compound, symmetry, system, functional, remark, result, experiment
BeO, P42/mnm, "Se substituting for Be, 6.25% Se", hybrid DFT (HSE06), -, theoretical largest eigenvalue gap in the neighborhood of the Fermi level 3.261 eV; theoretical HOMO-LUMO gap 3.261 eV, undoped BeO (P63mc): band gap 10.6 eV
Ti3SiO8, P2/m, "neutral O vacancy (site 2 of 4), 48-atom cell", LC-ωPBE, doubtful, theoretical largest eigenvalue gap in the neighborhood of the Fermi level 6.056 eV, -
Cu2InGaO4, Imm2, -, GW (G0W0 from r2SCAN), -, theoretical largest eigenvalue gap in the neighborhood of the Fermi level 1.881 eV; theoretical HOMO-LUMO gap 1.881 eV, -
FeSi-type RuSi, P213, -, hybrid DFT (HSE06), -, theoretical largest eigenvalue gap in the neighborhood of the Fermi level 0.783 eV; theoretical HOMO-LUMO gap 0.783 eV, band gap 0.26 eV (electrical transport)
α-PbO2-type GeO2, Pbcn, "Li substituting for Ge, 1 in 8", hybrid DFT (HSE06), -, theoretical largest eigenvalue gap in the neighborhood of the Fermi level 1.934 eV; theoretical HOMO-LUMO gap 0.194 eV; total magnetic moment per cell 3 Bohr magnetons; maximum site-projected spin moment 0.751 Bohr magnetons, "undoped GeO2 (rutile, P42/mnm): band gap 4.68 eV"
Ca3VN3, Cmcm, "Cd_V, sublattice concentration 1/4", HISS, -, theoretical largest eigenvalue gap in the neighborhood of the Fermi level 1.024 eV; theoretical HOMO-LUMO gap 1.024 eV; total magnetic moment per cell 1 Bohr magnetons; maximum site-projected spin moment 0.511 Bohr magnetons, -
RbHg2F5, Immm, -, hybrid DFT (HSE06), -, theoretical largest eigenvalue gap in the neighborhood of the Fermi level 3.250 eV; theoretical HOMO-LUMO gap 3.250 eV, -
RhIrB2O6, R-3, "Pt_Ir, sublattice concentration 1/4", TPSSh, -, theoretical largest eigenvalue gap in the neighborhood of the Fermi level 1.036 eV; theoretical HOMO-LUMO gap 0.000 eV; total magnetic moment per cell 1 Bohr magnetons; maximum site-projected spin moment 0.546 Bohr magnetons, -
InAl2AsSb2, Imm2, "Si_Al, sublattice concentration 1/18", r2SCAN+D4, -, theoretical largest eigenvalue gap in the neighborhood of the Fermi level 0.835 eV; theoretical HOMO-LUMO gap 0.000 eV, -
Cd5Hg3Se2Te6, Pmm2, "Sb_Te (site 2 of 4), sublattice concentration 1/12", hybrid DFT (HSE06), -, theoretical largest eigenvalue gap in the neighborhood of the Fermi level 0.289 eV; theoretical HOMO-LUMO gap 0.000 eV, -
NaCNS, Pnma, "Cl_S, sublattice concentration 1/8", DFT (PBEsol), -, theoretical largest eigenvalue gap in the neighborhood of the Fermi level 2.787 eV; theoretical HOMO-LUMO gap 0.996 eV, -
SrHfV2O8, C2/m, "N_O (site 2 of 3), sublattice concentration 1/32", HSE12, -, theoretical largest eigenvalue gap in the neighborhood of the Fermi level 2.668 eV; theoretical HOMO-LUMO gap 2.668 eV; total magnetic moment per cell 1 Bohr magnetons; maximum site-projected spin moment 0.627 Bohr magnetons, -